BaMn2Sb2 (I4/mmm): calculated and measured properties

Band gap
- experiment: 0.41 eV (tetragonal ThCr2Si2-type, four-probe electrical resistivity)
- calculated, r2SCANh: 1.01 eV
- calculated, r2SCAN: 0.54 eV
- calculated, SCAN: 0.39 eV
- calculated, PBEsol: 0.00 eV
- calculated, LDA: 0.00 eV
- calculated, GW (G₀W₀@r2SCAN): 0.57 eV
- calculated, B3LYP: 1.50 eV
- calculated, PBE: 0.16 eV
- calculated, PBE0: 1.45 eV
- calculated, optB88-vdW: 0.18 eV
- calculated, HSE06: 0.78 eV
- calculated, r2SCAN+rVV10, corrected for spin-orbit coupling: 0.40 eV
- calculated, PBE+U: 0.44 eV
- calculated, vdW-DF3-opt2: 0.09 eV

Lattice constant c
- experiment: 14.28 Å (tetragonal ThCr2Si2-type, single crystal, 6 K, single-crystal neutron diffraction)
- experiment: 14.33 Å (tetragonal ThCr2Si2-type, single crystal, 300 K, single-crystal XRD)
- experiment: 14.4 Å (powder, Guinier X-ray diffraction)
- calculated, vdW-DF2: 14.8 Å
- calculated, PBE+U: 14.67 Å
- calculated, MS2: 13.99 Å
- calculated, LDA: 13.46 Å
- calculated, r2SCANh: 14.5 Å
- calculated, PBEsol: 13.69 Å
- calculated, PBE: 14.12 Å
- calculated, RPBE: 14.4 Å
- calculated, AM05: 13.69 Å
- calculated, r2SCAN+rVV10: 14.27 Å
- calculated, r2SCAN: 14.4 Å
- calculated, HSE06: 14.47 Å
- calculated, PBE0: 14.49 Å
- calculated, r2SCAN+D4: 14.31 Å

Lattice constant a
- experiment: 4.397 Å (tetragonal ThCr2Si2-type, single crystal, 300 K, single-crystal XRD)
- calculated, r2SCANh: 4.452 Å
- calculated, LDA: 4.215 Å
- calculated, BEEF-vdW: 4.437 Å
- calculated, PBE: 4.381 Å
- calculated, vdW-DF3-opt2: 4.326 Å
- calculated, PBE0: 4.465 Å
- calculated, PBEsol: 4.296 Å
- calculated, r2SCAN+rVV10: 4.396 Å
- calculated, AM05: 4.309 Å
- calculated, LAK: 4.497 Å
- calculated, SCAN: 4.409 Å
- calculated, r2SCAN: 4.424 Å
- calculated, r2SCAN0: 4.478 Å
- calculated, HSE06: 4.469 Å